First-principles data

## rhombohedral Sc6CrO12 [#148]
HSE06 results
calculated bandgap energy: 1.93 eV

## orthorhombic CeYbSe3 [#63]
r²SCAN+rVV10 results
remark: One compound that might be among its lowest competing phases, Ce4Yb11Se22 (from the Materials Project, space group C2/m, with 37 atoms in its primitive cell), went uncalculated, so the energy above the hull may be too low
E_hull: 11 meV atom⁻¹

## monoclinic KNa3Al4Ge4O16 [#4]
HSE06 results
calculated bandgap energy: 5.77 eV

## SrCu3Si [P4/nmm]
r2SCAN results
copper 3d occupation number per atom: 9.8
DOS-weighted average of E − E_F over occupied Cu 3d states: -3.32 eV
silicon 3p occupation number per atom: 3.7
DOS-weighted average of E − E_F over occupied Si 3p states: -3.36 eV